Computed values

SC16 GaAs (Pa-3), -1.5% uniaxial strain along [111] by HSE06 hybrid DFT -> V/N 20.9 Å³ per atom [expt.: unstrained GaAs (F-43m): volume = 22.59 Å³/atom (diffraction)]